Calculated properties

With PBE0, we obtain for Ca₂SrF₆ (I4/mmm) (-1% biaxial strain in the (001) plane) a calculated band-gap energy of 9.73 eV.
With DFT-PBE, we obtain for a 2D sheet of MoWTe₂S₂ a calculated band-gap energy of 0.00 eV.
Calculations on SnGeTe₂ (Cm) with revPBE yield a calculated band-gap energy of 0.59 eV.
Calculations on Bi₅Sb₃ (R3m) (at 4.5 GPa) with PBE+rVV10L yield a calculated band-gap energy of 0.00 eV.
With DFT-HSE06, we obtain for Ti₂MoHfO₈ (P422) (remark: doubtful: the step to a band edge, which was taken from another method's bands, may not hold here) a calculated band-gap energy of 1.72 eV.
Calculations on GeSi5 (Pmma) (-0.8% uniaxial strain along [010]) with GFN1-xTB (tight binding) yield a calculated band-gap energy of 0.38 eV.
Calculations on NbTa₂ZrN₄ (Cmmm) (at 3 GPa) with DFT-r2SCAN yield a calculated band-gap energy of 0.00 eV.
Calculations on Li₂SbNbO₆ (R3) with PBEsol0 yield a calculated band-gap energy of 4.92 eV.
With DFT-HSE06, we obtain for Ba3Pb3Ta4S16 (C2/m) a calculated band-gap energy of 2.56 eV.
Calculations on Pb2ZrTiO6 (R3m) (-0.8% biaxial strain in the (0001) plane) with DFT-PBEsol yield a calculated band-gap energy of 2.51 eV.
With PBE0, we obtain for GeSb₂S₄ (R3m) (remark: doubtful: the step to a band edge, which was taken from another method's bands, may not hold here) a calculated band-gap energy of 0.61 eV.
With GW (G₀W₀@PBE), we obtain for B1 lead(II) telluride (-1.5% biaxial strain in the (110) plane, other dimensions held) a calculated band-gap energy of 1.03 eV. In experiments on unstrained PbTe (rock salt, Fm-3m), the band gap is 0.19 eV (4 K, earlier experiment).
Calculations on InGa2AlS6 (R3) with DFT-PBEsol yield a calculated band-gap energy of 0.97 eV.
Calculations on Cs₂HfF₆ (caesium hexafluorohafnate) (P3̄m1) with DFT (LDA) yield a calculated band-gap energy of 7.49 eV.
Calculations on CuAu-ordered GaAlAs2 (P-4m2) with GW (G₀W₀@PBE) yield a calculated band-gap energy of 1.77 eV.
Calculations on LiTaO₃ (lithium metatantalate) (Cmcm) with HSE06@PBE yield a calculated band-gap energy of 5.58 eV. Experiment gives LiTaO3 (R3c) a band gap of 4.7 eV.